Calculations on Cu₅NiO₄ [#31] with r²SCAN yield a highest spin magnetic moment among all atomic sites of 1.550 μB. With vdW-DF, we obtain for cubic SrZrO₃ a mean atomic volume of 15.0 Å^3/atom. When SrZrO3 (Pnma) is measured, the volume is 13.79 Å³/atom (diffraction).